r²SCAN gives CaRhZn4 (F-43m) a reflectance (450 nm) of 55 %, a reflectance (550 nm) of 58 %, a reflectance (633 nm) of 57 % and a reflectance (650 nm) of 55 %.
r²SCAN predicts that SrLaPd4 (F-43m) has an absorption of a small sphere in water (400 to 700 nm) of 16 μm²/μm³ and an absorption of a small sphere in water (700 to 1350 nm) of 4.5 μm²/μm³.
r²SCAN predicts that ZrTi₂Zn₉ (No. 166) has a volume of 15.0 Å³/atom.
r²SCAN gives SrMg₂Ag₃ (No. 63) an electrons per atom (filled shells, Ag 4d) of 9.9 and a band centre from the Fermi level (filled shells, Ag 4d) of -5.11 eV.
HSE predicts that BaGaIrO₆ (No. 149) has a calculated least direct gap of 1.52 eV.
HSE gives NaNiFeF6 (P-31c) a sizes of the largest moments within atomic spheres (Fe) of 4.13 μB, a sizes of the largest moments within atomic spheres (Ni) of 1.76 μB and a sizes of the largest moments within atomic spheres (F) of 0.12 μB.
r²SCAN gives Ce₂Ni₅C₃ (No. 127) a volume of 13.4 Å³/atom.
r2SCAN shifted to the HSE06 gap+SOC predicts that Bi₂Te₃ (No. 167) has a refractive index at long wavelengths of 5.39, an electronic permittivity of 29.1, a refractive index at 589 nm of 3.59, a birefringence at long wavelengths of 0.096, a birefringence at 589 nm of 0.297 and an onset of direct absorption at 1 per μm of 0.54 eV. Experiment gives Bi2Te3 (R-3m) a refractive index of 9.2 (single crystal, at 11000 nm, 118 K, infrared) and an electronic permittivity of 50 (single crystal, along c, infrared optics).
r2SCAN+rVV10 predicts that AcCuCl₄ (No. 88) has a hole mass (in the ab plane) of 9.7 m_e and a hole mass (along c) of 9.8 m_e.
r2SCAN+rVV10 gives C14H14CoN8O2 (P21/c) a largest spin moment within a sphere of 2.47 μB, a mean spin splitting in the top 1 eV of filled states of 0.021 eV, a mean spin splitting in the bottom 1 eV of empty states of 0.023 eV and a best other order less best altermagnet of 0.0 meV per magnetic atom.
r2SCAN+rVV10 shifted to the HSE06 gap gives KTb(C2O4)(SO4)·H2O (P21/c) (remark: 4f levels left out) an onset of direct absorption at 1 per μm of 5.21 eV, a calculated onset above band gap of 0.15 eV, an onset of direct absorption at 10 per μm of 6.47 eV, a direct absorption at 589 nm of 0.00 per μm and an efficiency of an ideal solar cell 0.5 μm thick by direct absorption of 0.0 %.
r2SCAN+rVV10 shifted to the HSE06 gap gives C₂₂H₂₄CuN₁₄O₆ (No. 2) a refractive index at 589 nm (at 12° from a) of 1.53, a refractive index at 589 nm (nearly perpendicular to the ac plane) of 1.83 and a refractive index at 589 nm (at 4° from c) of 1.89.